First-principles data

Sc3AlN4 in C2/m, neutral N vacancy (next to 2 Al and 4 Sc), 32-atom cell, from the pure elements | MACE-MPA-0+D3(BJ) (machine-learned potential) | ΔEf 3.42 eV
Hf2S3Se in Cm, sheet, 2 monolayers | PBE+D3(BJ) | cleavage energy 0.41 J m⁻²
hcp iron, (0001)-oriented surface, film thickness 9.6 Å | LDA (remark: doubtful) | WF 5.10 eV; vs experiment: Fe (Im-3m): work function = 4.31 eV (polycrystal)
Pb6SSe3Te2 in P3m1, In substituting for Pb (site 6 of 6), 1 in 18 | AM05 (remark: doubtful: it includes the strain energy of another functional's geometry) | substitution energy 0.59 eV
iron diboride (FeB2) in Pnma, (100)-oriented surface, film thickness 7.2 Å | PBEsol | surface energy 3.13 J m⁻²
Ni2H in R-3m, (11-20)-oriented surface, film thickness 3.8 Å | MACE-MPA-0 (machine-learned potential) | surface energy 2.25 J m⁻²
NbMoS4 in P-6m2, arsenic replacing sulfur (As_S) (next to 3 Nb), 1 in every 16 substituted | r²SCAN (remark: doubtful: it includes the strain energy of another functional's geometry) | substitution energy 2.36 eV
TiIrO4 in I-4m2 | SevenNet-l3i5 (machine-learned potential) (remark: without LO-TO splitting) | ω_max(Γ) 618 1/cm
Rb2SnBr3Cl3 in Fmm2 | PBE+D3 | me* 0.50 m_0
WMo5 in C2/m | PBEsol | D(E) averaged from about 0.2 eV below to about 0.2 eV above EF 0.577 states/eV per atom
Sn3Ge5S4Se4 in Pm | LDA (remark: doubtful: differences from other cells or methods may come from unequal k-meshes, smearings or other settings) | me* 0.41 m_0
CoCrS2Br2 in Pmm2, sheet, 1 layer | LDA | maximum atom-resolved spin moment 2.700 μ_B
SnC3O8 in C2, aluminum replacing carbon (Al_C) (site 1 of 2), 1 in every 6 substituted | LDA | net spin magnetization integrated over the cell 1 μ_B | maximum atom-resolved spin moment 0.363 μ_B
monoclinic yttrium niobate, (010)-oriented surface, film thickness 5.5 Å | PBE | ionization potential 7.05 eV
Nb2W3Mo2 in C2/m | LDA | closest atom–atom distance 2.706 Å
Si2GeSn in P3m1, (11-20)-oriented surface, H-terminated 8.2 Å slab | PBEsol | ionization potential 4.66 eV
Co4GeSi3 in R3, iron replacing cobalt (Fe_Co) (next to 6 Co, 1 Ge and 6 Si), 1 in every 16 substituted | PBEsol | unit cell dimension a 6.261 Å | c-axis length 7.709 Å | mean dopant-site bond length (CN = 13) 2.536 Å | change in cell volume per atom 0.138 %
cubic zinc selenide, lithium replacing zinc (Li_Zn), 1 in every 16 substituted | PBE | unit cell dimension a 5.735 Å | mean dopant-site bond length (CN = 4) 2.499 Å | change in cell volume per atom -0.246 %
CoNiGe2 in Pmn21, (100) surface, 6.8 Å film | PBE | WF 4.53 eV
GeSi5N8 in Pm, neutral N vacancy (site 2 of 8), 28-atom cell | PBE (remark: doubtful) | net spin magnetization integrated over the cell 1 μ_B
RhAl, (110) film, about 8 Å thick, with Zr for the outermost Al | PBEsol | WF 4.03 eV
GeSi2C2Sn in P3m1, (11-20)-oriented surface, film thickness 3.5 Å | SevenNet-0 (machine-learned potential) | surface energy 0.81 J m⁻²
β-Y2Si2O7 in C2/m, (110) surface, 5.4 Å film | PBE (remark: doubtful: it includes the strain energy of another functional's geometry) | surface energy 1.00 J m⁻²
Ga2PAs in P3m1, sulfur replacing phosphorus (S_P), dopant: S, 25% | LDA | calculated width of the largest electronic gap close to EF 0.411 eV | calculated occupied-unoccupied gap 0.000 eV; vs experiment: undoped Ga2PAs (alloy, F-43m): band gap = 2.0 eV (300 K)